* ordered GaTe0.5S0.5, ultrathin sheet: DFT-PBEsol theoretical band gap 0.85 eV
* rock-salt lead telluride (001) surface, d_slab = 9.8 Å: DFT-PBEsol theoretical band gap 0.65 eV; vs observed: bulk PbTe (rock salt, Fm-3m): band gap = 0.19 eV (4 K, earlier experiment)